Within DFT (PBEsol), the (010) face of orthorhombic SnGe4Si [Imm2] (6.2 Å film, hydrogen-capped) is found to have a calculated Eg of 0.95 eV.
Within WC, F substituting for O in MgZnO2 [R-3m] (1 in 14) (remark: doubtful: it includes the strain energy of another functional's geometry) is found to have a ΔE_sub of 1.16 eV.
Fe2CoNi3O8 [R-3m] was studied in PET-OMat-S (machine-learned potential), where its V/N equals 10.3 A^3/atom.
Within PET-OMat-S+D3(BJ) (machine-learned potential), a neutral indium antisite on the arsenic site (site 1 of 2) in monoclinic In5P2As2Sb [Cm] (30-atom cell, from the pure elements) is found to have a defect formation enthalpy ΔHf of 2.01 eV.
Within r²SCAN+rVV10, the (010) face of orthorhombic Al6CuNi5 [Cmmm] (18.3 Å film) is found to have a N(E) within ~0.2 eV of EF of 0.407 states/eV per atom.
orthorhombic Hf2SiGeO8 [Cmmm] was studied in DFT (PBE), where its harmonic mean of the directional hole effective masses equals 1.820 m₀, its G_Hill equals 118.0 GPa, its isotropic Young's modulus in the Voigt–Reuss–Hill (VRH) scheme equals 300.4 GPa, its max. Γ phonon freq. (computed cell) equals 799.0 1/cm, its ν (Hill average) equals 0.273 and its longitudinal sound speed in the polycrystalline material equals 7.116 km s⁻¹.
The (100) face of orthorhombic TiSiO4 [Cmmm] (9.4 Å film) was studied in PBEsol+U (remark: doubtful: it includes the strain energy of another functional's geometry), where its γ_surf equals 1.16 J m⁻².
The (11-20) face of hexagonal Sn2CuAu [P-6m2] (4.2 Å film) was studied in PET-OMat-S (machine-learned potential), where its γ_surf equals 0.64 J m⁻².
Within DFT-LDA, substitutional gallium on the zinc site (next to 6 Ge, 4 Ti and 2 Zn) in monoclinic Ti2Zn3Ge3 [C2/m] (1 in 9) (remark: doubtful: it includes the strain energy of another functional's geometry) is found to have a ΔE_sub of -0.32 eV.
Within DFT (PBE), the (100) face of monoclinic Sc3Y2N5 [C2/m] (9.5 Å film) is found to have a work function φ of 3.03 eV.
Within r²SCAN+rVV10, a neutral tellurium-site vacancy (3-fold site) in rhombohedral SnSb2Te4 [R-3m] (28-atom cell, from the pure elements) is found to have a defect formation enthalpy ΔHf of 1.80 eV.
The (100) face of tetragonal LiBGeO4 [I-4] (9.1 Å film) was studied in DFT (PBE), where its CBM depth below vacuum equals 3.85 eV.
trigonal SnPb2SSe2 [P3m1] was studied in PET-MAD-S 1.6 (machine-learned potential) (remark: doubtful: the cell is unstable against strain in DFT), where its elastic stiffness constant C44 equals 37.57 GPa, its ν (Hill average) equals 0.295, its longitudinal sound speed in the polycrystalline material equals 3.376 km s⁻¹, its transverse elastic wave velocity in the polycrystal equals 1.819 km s⁻¹ and its ΘD (elastic) equals 199.2 K.
The (100) face of monoclinic PdPt5Si3 [C2] (12.3 Å film) was studied in DFT (r2SCAN) (remark: doubtful: it includes the strain energy of another functional's geometry), where its γ_surf equals 1.49 J m⁻².
Within DFT (r2SCAN), trigonal Cd2PCl [P3m1] is found to have a unit-cell parameter a of 4.328 Å, a lattice parameter c of 6.916 Å, a ρ_calc of 4.310 g/cc, a mean NN distance of 2.541 Å and a min. internuclear distance of 2.443 Å.
hexagonal Y2O2S [P-3m1] was studied in HSE06@PBE, where its calculated direct gap Eg,dir equals 4.387 eV.
trigonal NiCo2Si6 [P-3m1] was studied in DFT (PBE), where its N(E) within ~0.4 eV of EF equals 0.244 states/eV per atom.
The (10-10) face of hcp Sr (7.2 Å film) was studied in DFT (PBE), where its work function φ equals 2.51 eV. Measurements on Sr (Fm-3m) find a work function of 2.76 eV.
rhombohedral GeSi13 [R3m] was studied in GFN1-xTB (tight binding), where its bulk modulus B equals 83 GPa.
The (001) face of monoclinic AlPO4 [P21] (4.5 Å film) was studied in DFT (PBE), where its VBM depth below vacuum equals 8.23 eV.
The (11-20) face of rhombohedral ordered In0.6Al0.4P [R3m] (8.1 Å film) was studied in DFT (PBEsol), where its mean NN distance equals 2.428 Å, its z_max − z_min of the slab's atomic positions equals 6.833 Å and its min. internuclear distance equals 2.317 Å.
Within DFT (PBEsol), a sheet of Sn2HfTe3S2Se is found to have a formation energy of -0.51 eV per atom.
A (100) film of ZrO2 (about 9 Å thick, with Hf for the outermost Zr) was studied in LAK, where its CBM depth below vacuum equals 1.93 eV.
A sheet of orthorhombic GeS [Pnma] (3 layers) was studied in HSE06@PBE, where its calculated Eg equals 1.96 eV. In the lab, GeS (Pnma) shows a band gap of 1.6 eV (nanostructure, 60 layers, absorption edge).
C15 LaMg2 [Fd-3m] was studied in SCAN, where its N(E) within ~0.4 eV of EF equals 0.904 states/eV per atom.
Within DFT (PBEsol), the (10-10) face of trigonal HgSe [P3221] (12.4 Å film) is found to have a CBM depth below vacuum of 4.46 eV.
Within RPBE, a (001) film of GaN (about 8 Å thick) is found to have a calculated Eg of 0.49 eV.
The neutral aluminum self-interstitial in monoclinic Al4SiO8 [C2/m] (26-atom cell, from the pure elements) was studied in PBE+D3(BJ) (remark: doubtful: it includes the strain energy of another functional's geometry), where its defect formation enthalpy ΔHf equals 2.93 eV.
Substitutional nitrogen on the oxygen site (site 3 of 4) in orthorhombic ordered Mg0.875Zn0.125O [Cmmm] (1 in 16) was studied in DFT (PBE), where its calculated max. energy gap near EF equals 3.420 eV and its calculated occupied-unoccupied gap equals 0.057 eV.
Within DFT (PBE), the (010) face of monoclinic In3AlSc2N6 [C2/m] (9.5 Å film) (remark: doubtful: it includes the strain energy of another functional's geometry) is found to have a γ_surf of 1.76 J m⁻².
Within revPBE, tetragonal V2Ta [I41/amd] (under -1.5% of biaxial strain in the (001) plane) (remark: doubtful: the average over energy may be far from the value at the Fermi level itself, and can even change the other way) is found to have a N(E) within ~0.4 eV of EF of 0.983 states/eV per atom.
rhombohedral PbSi2N4 [R3m] was studied in GFN1-xTB (tight binding), where its conduction-band effective mass equals 0.29 m₀.